First-principles data

Calculations on ScTi<sub>2</sub>In<sub>3</sub> (space group Cmmm) with PET-MAD-S 1.6 (machine-learned potential) yield a bulk elastic modulus of 78 GPa.

Calculations on WFe<sub>5</sub> (space group P-62m) with PET-OMat-S (machine-learned potential) yield a bulk elastic modulus of 112 GPa.

Calculations on Lu2ScO2 (space group I4/mmm) with PBEsol yield a bulk elastic modulus of 57 GPa.

Calculations on BeZn<sub>4</sub>Se<sub>3</sub>Te<sub>2</sub> (space group Imm2) with SevenNet-l3i5 (machine-learned potential) yield a bulk elastic modulus of 51 GPa.

Calculations on rhombohedral AgSbTe<sub>2</sub> with AM05 yield a bulk elastic modulus of 63 GPa. As measured, AgSbTe2 (rocksalt (B1), disordered Ag/Sb, Fm-3m) has a bulk modulus of 45 GPa (powder, 300 K, high-pressure X-ray diffraction).

Calculations on V<sub>3</sub>PtN (space group Pm-3m) with BEEF-vdW yield a bulk elastic modulus of 242 GPa.

Calculations on MnRh<sub>2</sub>In<sub>4</sub> (space group P4/mmm) with r2SCAN yield a bulk elastic modulus of 115 GPa.

Calculations on Ca<sub>2</sub>HgO<sub>3</sub> (space group Immm) with LDA yield a bulk elastic modulus of 129 GPa.

Calculations on Y4AuCd (space group P4/mmm) with PBEsol yield a bulk elastic modulus of 56 GPa.

With PBEsol, we obtain for Co3AgAl4 (space group Im-3m) a bulk elastic modulus of 167 GPa.

Calculations on Mg<sub>2</sub>AgF<sub>5</sub> (space group Cmcm) with PET-MAD-S 1.6 (machine-learned potential) yield a bulk elastic modulus of 77 GPa.

With PBEsol, we obtain for CrPt5 (space group P4/mmm) a bulk elastic modulus of 288 GPa.

With PBEsol, we obtain for TiMo<sub>6</sub> (space group Fmmm) a bulk elastic modulus of 250 GPa.

With r2SCAN+rVV10, we obtain for CdCl2-type CoCl2 (space group R-3m) a bulk elastic modulus of 30 GPa. Experimentally, it has a bulk modulus of 22.9 GPa.

Calculations on TaW3S7Te (space group P3m1) with rVV10 yield a bulk elastic modulus of 57 GPa.

With PET-MAD-S 1.6 (machine-learned potential), we obtain for pyrite-type PtP2 (space group Pa-3) a bulk elastic modulus of 160 GPa.

Calculations on Hf<sub>3</sub>PdNi<sub>2</sub> (space group P4/mmm) with HSE06 yield a bulk elastic modulus of 157 GPa.

Calculations on CaCoGe (space group P4/nmm) with HSE06 yield a bulk elastic modulus of 41 GPa.

With AM05, we obtain for Rb<sub>2</sub>O (space group Fm-3m) (using the K<sub>2</sub>O cell parameters) a bulk elastic modulus of 50 GPa.

Calculations on Ir3Zn2 (space group R-3m) with PET-OMat-S (machine-learned potential) yield a bulk elastic modulus of 224 GPa.

Calculations on Y<sub>3</sub>Co<sub>7</sub>Pt<sub>2</sub> (space group R-3m) with SevenNet-0 (machine-learned potential) yield a bulk elastic modulus of 123 GPa.

Calculations on MnAu5 (space group Cmmm) with PBEsol yield a bulk elastic modulus of 163 GPa.

Calculations on Co<sub>2</sub>N (space group Pbcn) with SevenNet-l3i5 (machine-learned potential) yield a bulk elastic modulus of 228 GPa.

Calculations on Ca2AgBiSe4 (space group P2/m) with PBEsol yield a bulk elastic modulus of 58 GPa.

Calculations on LaPtAuZn<sub>2</sub> (space group P4/nmm) with PET-MAD-S 1.6 (machine-learned potential) (remark: doubtful: it relaxed to a cell whose proportions differ from the given one's by over 8%) yield a bulk elastic modulus of 104 GPa.

Calculations on CsScTe<sub>2</sub> (space group Ama2) (using the CsAlTe<sub>2</sub> cell parameters) with PBEsol yield a bulk elastic modulus of 8 GPa.

With r2SCAN, we obtain for InAl<sub>3</sub>N<sub>3</sub>As (space group Cm) (using the InAl<sub>3</sub>N<sub>3</sub>P cell parameters) a bulk elastic modulus of 106 GPa.

Calculations on V6WSi (space group Pm-3) with SevenNet-0 (machine-learned potential) yield a bulk elastic modulus of 206 GPa.

With PET-OMat-S (machine-learned potential), we obtain for monoclinic BeHgZn2S3Se (space group Cm) a bulk elastic modulus of 62 GPa.

Calculations on Nb<sub>6</sub>Mg<sub>3</sub>Ag (space group Amm2) (using the Nb<sub>6</sub>AgHg<sub>3</sub> cell parameters) with r2SCAN yield a bulk elastic modulus of 99 GPa.

With SevenNet-0 (machine-learned potential), we obtain for LuNbSe<sub>4</sub> (space group C2/c) a bulk elastic modulus of 51 GPa.

Calculations on C18H14O2Se2 (space group P-1) with rVV10 yield a bulk elastic modulus of 15 GPa.